Computed values

CdHgS2 in R3m (+1.5% biaxial strain in the (10-10) plane) was studied in ωB97X, where its calculated direct band gap equals 5.403 eV.
Within HSE06@PBE, trigonal K$_{2}$GeF$_{6}$ in P$\bar{3}$m1 (+1.2% biaxial strain parallel to (0001)) is found to have a calculated direct band gap of 8.397 eV.
CFN in Pmmn was studied in HSE06+D3, where its calculated direct band gap equals 7.301 eV and its direction-averaged hole mass m$_{h}$ (harmonic mean) equals 2.562 m_e.
Within HSE, monoclinic BaCa$_{5}$O$_{6}$ in C2/m (at the lattice parameters of BaSr$_{5}$O$_{6}$) is found to have a calculated direct band gap of 4.625 eV and a direction-averaged hole mass m$_{h}$ (harmonic mean) of 1.090 m_e.
monoclinic PbRuO$_{3}$ in P2$_{1}$/m (at 8 GPa) was studied in rVV10, where its calculated direct band gap equals 0.301 eV.
Within HSE, cubic BiTlF$_{6}$ in Fm$\bar{3}$m (-1.2% axial strain in the [001] direction) is found to have a calculated direct band gap of 4.359 eV, a direction-averaged hole mass m$_{h}$ (harmonic mean) of 0.673 m_e, a total energy per atom referenced to zero strain of 2.080 meV per atom and a σ (uniaxial, tension positive) of -2.345 GPa.
Within M06-SX, monoclinic C$_{8}$H$_{10}$P$_{2}$ in P2$_{1}$/c (at 1 GPa) is found to have a calculated direct band gap of 4.679 eV.
orthorhombic Cu$_{3}$AgTiTe$_{4}$ in I222 (-2.4% biaxial strain parallel to (001)) was studied in HSE, where its calculated direct band gap equals 1.701 eV.
Within HSE, Bi2Si2O7 in C2/m (-0.5% biaxial strain in the (001) plane) is found to have a calculated direct band gap of 3.627 eV, a direction-averaged hole mass m$_{h}$ (harmonic mean) of 0.868 m_e, a total energy per atom referenced to zero strain of 0.465 meV per atom and a direction-averaged in-plane stress σ$_{ip}$ (positive for tension) of -0.857 GPa.
monoclinic C$_{22}$F$_{14}$ in P2$_{1}$/c (-2% biaxial strain parallel to (010)) was studied in HSE06+D3, where its calculated direct band gap equals 1.199 eV, its total energy per atom referenced to zero strain equals 0.631 meV per atom and its direction-averaged in-plane stress σ$_{ip}$ (positive for tension) equals -0.459 GPa. When C22F14 (P21/c) is measured, the optical gap is 1.78 eV (film, spectroscopic ellipsometry).
monoclinic C$_{5}$FeSe$_{5}$ in C2/c was studied in EV93, where its calculated direct band gap equals 1.730 eV.
orthorhombic ordered PbZnS$_{1.5}$Te$_{0.5}$ in Amm2 was studied in HSE, where its calculated direct band gap equals 1.872 eV.
Within r²SCAN0, anosovite-type Ta$_{3}$N$_{5}$ (+1% biaxial strain parallel to (100)) is found to have a calculated direct band gap of 3.381 eV.
KNaSr2Cl6 in R3 (+1.5% uniaxial strain along [11-20]) was studied in HSEsol, where its calculated direct band gap equals 6.485 eV.
Within LDA, Tl3AgH4 in Imm2 (on the lattice of Cs3AgH4) is found to have a calculated direct band gap of 1.373 eV.
Within r²SCAN+D3(BJ), monoclinic ScIn$_{3}$Se$_{4}$Te$_{2}$ in Cm is found to have a calculated direct band gap of 0.180 eV.
beta-MoSi$_{2}$ in P6$_{4}$22 was studied in HSE, where its calculated direct band gap equals 1.137 eV and its median photon energy hν for optical transitions equals 3.961 eV.
Within DD-RSH-CAM, orthorhombic CH$_{2}$ClI in Pna2$_{1}$ is found to have a calculated direct band gap of 6.194 eV.
Within HSE06@PBE, perovskite LaLuO$_{3}$ (-2.4% biaxial strain parallel to (100)) (remark: doubtful: a single step from semilocal orbitals may not be sound here) is found to have a calculated direct band gap of 7.478 eV. Measurements on LaLuO3 (Pnma) find an optical gap of 5.6 eV (at an unstated temperature, on a single crystal).
Within GW (G0W0@HSE06), monoclinic Ga$_{2}$Si$_{2}$S$_{7}$ in C2/m is found to have a calculated direct band gap of 2.876 eV.
La2PbI2 in R-3m (-1% biaxial strain in the (001) plane) was studied in vdW-DF3-opt1, where its calculated direct band gap equals 0.319 eV.
monoclinic C$_{22}$H$_{18}$N$_{4}$O$_{6}$S$_{2}$ in P2$_{1}$/c (+0.5% axial strain in the [100] direction) was studied in HSE06+D3, where its calculated direct band gap equals 2.157 eV.
orthorhombic BeSe$_{2}$ in Pnnm (at 4 GPa) was studied in r²SCAN-L, where its calculated direct band gap equals 0.620 eV.
Within DD-r²SCANH, BaCa2InO4F in I4/mcm is found to have a calculated direct band gap of 6.030 eV.
Within r²SCAN, monoclinic BeCdHgSe$_{3}$ in Cm is found to have a calculated direct band gap of 0.964 eV.
orthorhombic LuTeF in Cmcm was studied in HSE06+D3(BJ), where its calculated direct band gap equals 2.810 eV.
Within rMS-RPBEl, tetragonal Pb$_{2}$AlTaO$_{6}$ in P4/mmm (at the lattice parameters of Pb$_{2}$FeTaO$_{6}$) is found to have a calculated direct band gap of 2.037 eV.
Within TPSSh, monoclinic C$_{6}$F$_{6}$ in P2$_{1}$/c is found to have a calculated direct band gap of 4.497 eV.
triclinic C$_{6}$H$_{12}$S$_{2}$ in P$\bar{1}$ was studied in M06-SX, where its calculated direct band gap equals 3.789 eV.
Within HSE12s, CoSb2-type IrN$_{2}$ (ε = +1% along [010], all other strain components zero) is found to have a calculated direct band gap of 1.769 eV.
Within DSH, orthorhombic AlNbO$_{4}$ in P2$_{1}$2$_{1}$2 (-0.5% biaxial strain parallel to (100)) is found to have a calculated direct band gap of 4.860 eV.
monoclinic ordered GeTe$_{0.5}$S$_{1.5}$ in C2 (+0.5% axial strain in the [010] direction) was studied in HSE, where its calculated direct band gap equals 2.789 eV and its median photon energy hν for optical transitions equals 6.155 eV.